Computed values

| compound | symmetry | system | observed | theory | remark | formation energy [eV per atom] |
|---|---|---|---|---|---|---|
| Mn3B | Cmcm | - | - | MACE-MPA-0 (machine-learned potential) | - | -0.3 |
| InNbS4 | I-4 | - | - | MACE-MPA-0 (machine-learned potential) | - | -0.6 |
| YLuAl2O6 | P-3m1 | - | - | DFT-PBEsol | - | -3.4 |
| MgZnTe2 | P-4m2 | - | - | PET-MAD-S 1.6+D3(BJ) (machine-learned potential) | - | -0.8 |
| ZrTa2C3 | C2/c | - | - | DFT-PBE | - | -0.8 |
| TaZrSe3Te | P3m1 | - | - | rev-vdW-DF2 | - | -0.9 |
| Al2AsSb | P3m1 | - | - | SCAN | doubtful: it includes the strain energy of another functional's geometry | -0.4 |
| Sr4VO6 | R-3c | - | - | PBE+U | - | -3.0 |
| cubic SrHfO3 | - | - | SrHfO3 (Pnma): formation enthalpy -1784 kJ/mol, or -3.697 eV/atom (298 K, Kubaschewski's thermochemical tables) | MS2 | doubtful: it includes the strain energy of another functional's geometry | -3.5 |
| VWS2Se2 | P3m1 | - | - | PBE+D3(BJ) | - | -0.8 |
| Pt2Si3 | P63/mmc | - | - | DFT-PBEsol | - | -0.6 |
| PbGeSi | P3m1 | - | - | DFT-PBEsol | - | 0.3 |
| CdHgAsBr | R3m | - | - | DFT-PBEsol | - | -0.2 |
| BaCaZr2O6 | P4/mmm | - | - | DFT-PBEsol | doubtful: it includes the strain energy of another functional's geometry | -3.3 |
| Li2PBiO6 | R3 | - | - | DFT-PBEsol | - | -1.7 |
| MnCoNi | P3m1 | - | - | DFT-r2SCAN | doubtful: it includes the strain energy of another functional's geometry | 0.4 |
| Sr2CeWS6 | P4/mmm | - | - | SevenNet-0 (machine-learned potential) | - | -1.2 |
| AlB3N2As2 | Pmm2 | - | - | DFT (LDA) | - | -0.1 |
| Sr2MnFeO6 | P4/mmm | - | - | DFT (LDA) | doubtful: it includes the strain energy of another functional's geometry | -2.6 |
| Au4Al5Zn3 | P-42m | - | - | PET-OMat-S (machine-learned potential) | - | -0.3 |
| Y6PbSn | P4/mmm | - | - | DFT-PBEsol | doubtful: it includes the strain energy of another functional's geometry | -0.4 |
| TiNbAlC | P-6m2 | - | - | DFT-PBE | doubtful: it includes the strain energy of another functional's geometry | -0.7 |
| SbVAs2Cl2 | P-6m2 | - | - | PBE+D3(BJ) | - | -0.2 |
| Li2TaNbO6 | R3 | - | - | AM05 | doubtful: it includes the strain energy of another functional's geometry | -2.6 |
| PbCl2 | - | 2D sheet | - | DFT-PBE | - | -1.2 |
| Ga5AlN6 | R3 | - | - | PBE+D4 | doubtful: it includes the strain energy of another functional's geometry | -0.8 |
| TiSi2O6 | C222 | - | - | DFT-PBE | - | -2.8 |
| TaW | R-3m | - | - | DFT-PBEsol | doubtful: it includes the strain energy of another functional's geometry | 0.4 |
| Zr4GaAlC2 | P-6m2 | - | - | DFT-PBE | - | -0.8 |
| NbWO5 | I4mm | - | - | DFT-r2SCAN | doubtful: it includes the strain energy of another functional's geometry | -2.4 |
| Li2PdP2O7 | Imma | - | - | DFT-PBE | - | -2.0 |
| Ag3Cu2NiSn2 | Pm | - | - | DFT-PBE | - | 0.0 |